Q: What does DFT (PBEsol) give for Pr2S2Te (space group I4/mmm)?
A: The atomic volume is 26.7 Å3/atom.

Q: What does HSE06+D3(BJ) give for C12H4Cl4S4 (space group P21/c) (P = 1 GPa)?
A: The calculated E_gap is 3.21 eV.

Task: estimate the r2SCAN+SOC result for ordered MnSn0.5Ge0.5 (space group I4mm) (under biaxial strain of +3% in the (001) plane, other dimensions fixed).
Answer: density of states N(E) averaged over approximately E_F ± 0.2 eV 0.789 states/eV per atom, mean carrier speed at the Fermi energy 1.299 10⁵ m/s, strain energy 26.51 meV atom⁻¹ and ⟨σ_∥⟩ (tension positive) 8.739 GPa

Task: estimate the hybrid DFT (HSE06) result for Rh2B3 (space group P63/mmc).
Answer: atomic volume 9.6 Å3/atom

Q: What does DFT (r2SCAN) give for Y2SiWO8 (space group I-4)?
A: The atomic volume is 11.7 Å3/atom.

Task: estimate the r2SCAN+SOC result for Hf4Zn2Sn5 (space group P2/m).
Answer: calculated E_gap 0.00 eV

Task: estimate the hybrid DFT (HSE06) result for MnB2SiO6 (space group R-3).
Answer: maximum site-projected spin moment 4.631 μ_B

Task: estimate the DFT (r2SCAN) result for LaPt3Ge (space group P4mm).
Answer: E_f -1.02 eV atom⁻¹

Q: What does DFT (r2SCAN) give for CdTaNi2 (space group P4/mmm)?
A: The calculated density is 11.47 g/cm³, the mean nearest-neighbour distance is 2.622 angstrom, the lattice parameter a is 3.104 angstrom, the lattice parameter c is 6.172 angstrom and the average distance from the Cd site to its 14 nearest neighbors is 2.944 angstrom.

Q: What does vdW-DF-cx give for Zr2Co2Cu (space group Immm)?
A: The density of states N(E) averaged over approximately E_F ± 0.2 eV is 0.918 states/eV per atom.

Q: What does vdW-DF-cx give for ordered Hf1.5Ti2.5Zn (space group Amm2) (remark: doubtful: it includes the strain energy of another functional's geometry)?
A: The E_f is -0.06 eV atom⁻¹.

Task: estimate the MACE-MPA-0 (machine-learned potential) result for CoAg (space group P3m1).
Answer: atomic volume 14.8 Å3/atom

Q: What does DFT (r2SCAN) give for Na2CuF4 (space group P21/c) (-1.2% (010) biaxial strain)?
A: The lattice parameter a is 3.218 angstrom, the b is 9.310 angstrom, the lattice parameter c is 5.503 angstrom, the calculated density is 3.740 g/cm³, the mean nearest-neighbour distance is 2.012 angstrom and the shortest F–neighbor distance in the first coordination shell is 1.910 angstrom.
In the lab, Na2CuF4 (P21/c) shows a = 3.267 Å (single crystal, single-crystal X-ray diffraction, on the paper's own axes).

Task: estimate the DFT (PBEsol) result for vanadium(II) sulfide (VS) (space group Pnma) (uniaxial [100] strain of +1.6%, laterally clamped).
Answer: density of states N(E) averaged over approximately E_F ± 0.2 eV 0.923 states/eV per atom, strain energy 2.449 meV atom⁻¹ and uniaxial stress σ (positive in tension) 3.918 GPa

Q: What does GW (G0W0@r2SCAN) give for Mo2VReTe8 (space group Imm2) (-1% (010) biaxial strain)?
A: The calculated E_gap is 0.97 eV.

Q: What does LDA+SOC give for Ti2WCu6 (space group P6/mmm)?
A: The calculated E_gap is 0.00 eV.